Calculated properties

| Formula | Symmetry | Case | expt. | Theory | Remark | Volume [Å^3/atom] |
|---|---|---|---|---|---|---|
| Ag2PbGeO4 | P-3m1 | at 4 GPa | - | r2SCAN meta-GGA | - | 14.6 |
| InAlN2 | P3m1 | - | - | DFT (PBE) | - | 13.3 |
| WMoO6 | P21/m | at 8 GPa | - | DFT (PBE) | - | 13.6 |
| InAl3N4 | C2/m | - | - | MACE-MPA-0 (machine-learned potential) | doubtful: it relaxed to a cell whose proportions differ from the given one's by over 8% | 11.7 |
| SnGe9 | R3m | - | - | DFT (PBEsol) | - | 24.0 |
| MgO | - | (111) biaxial strain, ε = +1.5% | unstrained MgO (Fm-3m): volume = 9.35 Å³/atom (300 K, diffraction) | LAK | - | 9.5 |
| SnGeSSe | Pmc21 | - | - | rev-vdW-DF2 | - | 24.0 |
| monoclinic GeC5Si2 | Cm | -2% uniaxial strain parallel to [100] | - | MACE-MPA-0 (machine-learned potential) | - | 9.6 |
| BaSn2S3 | Cmcm | - | BaSn2S3 (P21/m): volume = 26.70 Å³/atom (diffraction) | PET-OMat-S (machine-learned potential) | - | 32.4 |
| monoclinic MnFeAlSb | P21 | - | - | DFT (PBE) | - | 14.8 |
| CaC2-type CaO2 | - | - | - | MACE-MPA-0 (machine-learned potential) | - | 12.8 |
| PbZnSTe | P4/mmm | at 1 GPa | - | PET-MAD-S 1.6 (machine-learned potential) | - | 25.4 |
| monoclinic TaNi3GeSi3 | Pm | (001) biaxial strain, ε = +1.5% | - | PET-OMat-S (machine-learned potential) | - | 13.8 |
| BiSb | P21/m | -2% uniaxial strain along [001] | - | DFT (PBE) | - | 34.1 |
| monoclinic TiIr3O8 | C2/m | at a pressure of 5 GPa | - | vdW-DF | - | 11.0 |
| alpha-cristobalite SiO2 | - | - | volume = 14.35 Å³/atom (diffraction) | DFT (PBE) | - | 15.5 |